Simulation summary

Measurements on InBi (P4/nmm) find a volume of 29.88 Å³/atom (diffraction). We ran DFT (PBE) on InBi (P4/nmm) (compare: structure) and found that its equilibrium volume V0 (GGA-PBE) is 31.28 Å^3/atom and its GGA-PBE formation energy E_form is -0.004 eV/atom. When iridium(III) iodide (C2/m) is calculated with HSE06 hybrid DFT, the calculated minimum direct energy gap is 2.25 eV. We ran r2SCAN+rVV10 on NBT (R3) and found that its pressure dependence of the mean index of refraction d⟨n⟩/dP is 8.44 10⁻³ per GPa, its stress-optical constant C_max is 47.9 per TPa, its largest longitudinal-mode acousto-optic figure of merit is 19.61 10⁻¹⁵ s³/kg and its largest Brillouin scattering figure of merit n⁷p²/ρv is 876 10⁻⁹ m² s/kg. When LiOs2O2Br4 (Cm) is calculated with optB86b-vdW, the heat of formation is -0.60 eV/atom. Experiment gives CaCuSb (P63/mmc) a volume of 23.29 Å³/atom (diffraction). When CaCuSb (P-62m) is calculated with r2SCAN meta-GGA, the average volume per atom is 22.1 Å^3/atom. We ran r2SCAN meta-GGA on Rh2Th (P6_3/mmc) and found that its ħω_p (r²SCAN) is 2.49 eV, its ρ(300 K) for 8 nm × 8 nm wire from r2SCAN is 81.5 μΩ cm, its Ziman resistivity ρe-ph at T = 77 K (r²SCAN) is 10.51 μΩ cm, its r2SCAN relative temperature coefficient of the electron-phonon resistivity, d(ln ρ)/dT, at 300 K is 0.34 % per K, its Drude momentum relaxation time at T = 300 K calculated with r²SCAN is 16.1 fs and its resistivity anisotropy ρ_max/ρ_min (r2SCAN) is 1.74. When TeBr2Cl2 (I-42m) is calculated with HSE06 hybrid DFT, the calculated minimum direct energy gap is 3.62 eV. We ran r2SCAN+rVV10 on Be2MgCl6 (C2) and found that its heat of formation is -1.82 eV/atom. We ran r2SCAN+rVV10 on lead(IV) sulfide (I4/mcm) and found that its net magnetization is 0.00 Bohr magnetons per atom. We ran r2SCAN, on the structure from r2SCAN on K2Ti6O13 (C2/m) and found that its optical relative permittivity at the r²SCAN level is 3.97. When Al2PdS4 (I4/m) is calculated with r2SCAN meta-GGA, the high-frequency dielectric constant is 6.41. When V2NaK3O7 (C2/m) is calculated with r2SCAN, of the electrons alone, at long wavelengths, the birefringence magnitude is 0.038 and the refractive index (RI) is 1.691. We ran r2SCAN meta-GGA on Re3Li2RbO12 (P2_13) (no spin) and found that its average volume per atom is 17.3 Å^3/atom. We ran HSE06+D3 on InBiSe3 (P2_1/m) and found that its calculated minimum direct energy gap is 0.91 eV, its calculated density is 7.23 g cm⁻³ and its energy above the convex hull of competing phases is -3 meV per atom. When La2AsI2 (P-3m1) is calculated with r2SCAN+rVV10, the heat of formation is -1.81 eV/atom. In experiments on Ni3P (I-4), the density is 7.66 g/cm³ (X-ray). When Ni3P (R3) is calculated with DFT (PBEsol), the calculated density is 8.05 g cm⁻³ and the DOS(EF) is 0.50 per eV per atom. When Ti2SeS2 (P-1) is calculated with r2SCAN meta-GGA, the heat of formation is -1.53 eV/atom. When SrAgSb (P63/mmc) (temperature: 600, bands: hse06, carriers: electrons, doping: 19) is calculated with derived from strained cells' stresses (r2SCAN), the vL is 3.8 km s⁻¹. When Sr3Cu2O4Br2 (I4/mmm) is calculated with r2SCAN meta-GGA, the transparency bandwidth above the lowest plasmon energy is 0.00 eV, the photon-energy span of the hyperbolic band is 1.16 eV, the C* is 5, the L* is 36, the a* is 1 and the CIE b* is 5. We ran r2SCAN+rVV10 on vanadyl dibromide (Immm) and found that its calculated density is 4.54 g cm⁻³, its energy above the convex hull of competing phases is 29 meV per atom and its cohesive energy per atom is 4.30 eV/atom. We ran r2SCAN meta-GGA on Ni3Ga2Ge (P6/mmm) and found that its heat of formation is -0.32 eV/atom. When Mg2PdPt (I4/mmm) is calculated with DFT (PBEsol), the e-ph-limited resistivity at 300 K, minimised over current direction is 2.33 μΩ cm, the resistivity anisotropy ρ_max/ρ_min is 1.48, the ρph(77 K) from Ziman's resistivity formula is 0.54 μΩ cm, the temperature coefficient of the phonon-limited resistivity at 300 K is 0.36 % per K, the electron momentum relaxation time at 300 K (Drude model) is 36.2 fs and the PBEsol plasma energy is 6.74 eV. We ran r2SCAN meta-GGA on PdZrSe2 (P3m1) and found that its net magnetization is 0.00 Bohr magnetons per atom. Measurements on TaCaN2 (R-3m) find a formation enthalpy of -643.7 kJ/mol (powder, high-temperature oxide melt drop solution calorimetry). When TaCaN2 (R-3m) is calculated with r2SCAN meta-GGA, the heat of formation is -1.42 eV/atom.